[SG4] Au2CuSn (R3m), -1% biaxial strain in the (10-10) plane: cell volume per atom = 18.3 Å³ per atom
[HSE06] AlGaSe₅ (I4̄): cell volume per atom = 25.4 Å³ per atom
[PET-MAD-S 1.6+D3(BJ) (machine-learned potential)] BaCu₂GeSe₄ (I222), +1.5% biaxial strain in the (001) plane: cell volume per atom = 25.6 Å³ per atom
[r²SCAN+D3(BJ)] TaWCSe₂ (P3m1): cell volume per atom = 16.7 Å³ per atom
[r²SCAN] InGa₃P₃Sb (R3m): cell volume per atom = 23.6 Å³ per atom
[BLYP] LiAlO₂ (I4₁/amd): cell volume per atom = 8.4 Å³ per atom; vs experiment: LiAlO2 (P41212): volume = 10.43 Å³/atom (345 K, diffraction)
[SevenNet-l3i5 (machine-learned potential)] MgAg₂GeS₄ (I4̄2m): cell volume per atom = 23.0 Å³ per atom
[LDA] Ge₂Si (P3m1), -2.25% biaxial strain in the (0001) plane: cell volume per atom = 20.6 Å³ per atom
[rev-vdW-DF2] rock salt ZrC: cell volume per atom = 12.9 Å³ per atom; vs experiment: volume = 12.98 Å³/atom (298 K, diffraction)
[SevenNet-0 (machine-learned potential)] ZrPtPdZn (F4̄3m): cell volume per atom = 16.9 Å³ per atom
[PET-OMAD-S (machine-learned potential)] MgCd₂ZnSSe₃ (Pm): cell volume per atom = 25.2 Å³ per atom
[LDA] Li₂MgPbSe₄ (I4̄): cell volume per atom = 25.0 Å³ per atom
[r²SCAN] β-CsSiH₃: cell volume per atom = 21.3 Å³ per atom
[HSE06] ZrHfNb₂N₄ (P3m1): cell volume per atom = 11.1 Å³ per atom
[r²SCAN] KHg₂InSe₄ (I222): cell volume per atom = 31.5 Å³ per atom
[LDA] ordered Cs₀.₅Rb₁.₅S (P4̄m2): cell volume per atom = 36.9 Å³ per atom
[rVV10] TiSe₃ (P2₁/m): cell volume per atom = 22.5 Å³ per atom
[HISS] Mg2La2Ag2Si3Ge (C2): cell volume per atom = 20.6 Å³ per atom
[PBEsol] CuMn₂InTe₄ (I4̄2m): cell volume per atom = 29.1 Å³ per atom
[PBEsol] GaAl₃AsSb₃ (P3m1): cell volume per atom = 27.7 Å³ per atom
[PBEsol] Hf₂Nb₂VN₅ (P3m1): cell volume per atom = 10.6 Å³ per atom
[MACE-MPA-0 (machine-learned potential)] Ga₄BAs₅ (R3m), +1% uniaxial strain along [11-20]: cell volume per atom = 21.9 Å³ per atom
[r²SCAN] CsKAgSb (Ama2): cell volume per atom = 38.9 Å³ per atom
[PET-MAD-S 1.6 (machine-learned potential)] SnGe5N8 (F-43m), +1.6% biaxial strain in the (001) plane: cell volume per atom = 10.6 Å³ per atom
[OFR2] Ti₂CrMo₃ (R3̄m): cell volume per atom = 15.7 Å³ per atom
[r²SCAN] Cd2Zn2Se3Te (R3m): cell volume per atom = 27.2 Å³ per atom
[MS-B86bl] SrTa₂O₆ (C2/m): cell volume per atom = 15.2 Å³ per atom; vs experiment: SrTa2O6 (Pnma): volume = 13.12 Å³/atom (diffraction)
[PBEsol] CsK₃RbF₅ (Cm): cell volume per atom = 20.9 Å³ per atom
[SCAN] SrHfIrAl (F4̄3m): cell volume per atom = 18.7 Å³ per atom
[LDA] CdPt5Sb (P4/mmm): cell volume per atom = 16.9 Å³ per atom
[rSCAN] NbNiCuIn (F4̄3m): cell volume per atom = 14.8 Å³ per atom
[PBEsol] Pb3SnSe4 (Cmmm): cell volume per atom = 27.9 Å³ per atom